We ran HSE06 on AlInCs2H6 in C2/m, no. 12 and found that its calculated bandgap energy is 1.48 eV.

When Nb3VS6 in P6322 is calculated with r2SCAN, the calculated bandgap energy is 0.00 eV.

We ran HSE06 on TaYN3 in Pbam, no. 55 and found that its calculated bandgap energy is 1.51 eV.

When NbTiCSe in P63mc, no. 186 (NSP calculation) is calculated with PBE, the calculated bandgap energy is 0.00 eV.

When Ca2Y2BeN4 in I4/mmm is calculated with HSE06, the calculated bandgap energy is 1.26 eV.

We ran r2SCAN on ScZrN2 in I41/amd and found that its calculated bandgap energy is 0.00 eV.

When FeTlO2 in Ima2, no. 46 is calculated with r2SCAN, the calculated bandgap energy is 2.32 eV.

We ran r2SCAN on MoLiSe2 in P-1, no. 2 and found that its calculated bandgap energy is 0.89 eV.

We ran HSE06 on BiCs3Sb6 in R3c, no. 161 and found that its calculated bandgap energy is 1.67 eV.

When CaNi3CoO8 in C2/m is calculated with r2SCAN+U, the calculated bandgap energy is 0.08 eV.

When Nb2BaO6 in P63/m, no. 176 is calculated with HSE06, the calculated bandgap energy is 5.28 eV. As measured, Nb2BaO6 (C2221) has a band gap of 3.77 eV (powder, diffuse reflectance).

When BaZnOSe in P63mc is calculated with r2SCAN, the calculated bandgap energy is 2.52 eV.

When Co2PtS3 in P-4m2 is calculated with r2SCAN+rVV10, the calculated bandgap energy is 0.65 eV.

We ran rev-vdW-DF2 on MoTeI in F-43m, no. 216 and found that its calculated bandgap energy is 0.64 eV.

When BiNa2AsO6 in R-3, no. 148 is calculated with HSE06, the calculated bandgap energy is 1.57 eV.

When Y3CuGeSe7 in P63 is calculated with HSE06, the calculated bandgap energy is 2.12 eV.

We ran HSE06 on WLiKO4 in P63, no. 173 and found that its calculated bandgap energy is 6.23 eV.

We ran PBE on SrHgO2 in P63/mmc and found that its calculated bandgap energy is 2.34 eV.

We ran r2SCAN on BeNaBN2 in Pbcm, no. 57 and found that its calculated bandgap energy is 2.16 eV.

We ran HSE06 on Zr3Y4O12 in P-1, no. 2 and found that its calculated bandgap energy is 5.83 eV.

We ran GW (G0W0 from HSE06) on TlPtKH6 in F-43m, no. 216 (start: HSE06) and found that its calculated bandgap energy is 4.54 eV.

We ran HSE06 on Ag2CsP in I41/amd, no. 141 and found that its calculated bandgap energy is 2.00 eV.

When KMgP3O9 in R3 is calculated with HSE06, the calculated bandgap energy is 7.51 eV.

When BeF2 in I-43m, no. 217 is calculated with r2SCAN+rVV10, the calculated bandgap energy is 9.10 eV.

When Y2O3 in R-3, no. 148 is calculated with r2SCAN, the calculated bandgap energy is 4.74 eV. Experiment gives Y2O3 (cubic, Ia-3) a band gap of 5.6 eV.

When ScHo4O5Br5 in P4/ncc, no. 130 is calculated with HSE06 (remark: 4f levels left out), the calculated bandgap energy is 5.56 eV.

We ran r2SCAN on FeCoIr2 in Fm-3m and found that its calculated bandgap energy is 0.00 eV.

We ran r2SCAN on Os3V3Ta2 in Pm, no. 6 and found that its calculated bandgap energy is 0.00 eV.

We ran HSE06 on Ga6P7H3 in P1, no. 1 and found that its calculated bandgap energy is 2.39 eV.

When RhBiTe in P213, no. 198 is calculated with HSE06, the calculated bandgap energy is 0.37 eV.

We ran PBE on BiAg2Ba2Sb in P-6m2, no. 187 and found that its calculated bandgap energy is 0.00 eV.

When Th2CaBaO6 in Pmc21, no. 26 is calculated with r2SCANh, the calculated bandgap energy is 5.49 eV.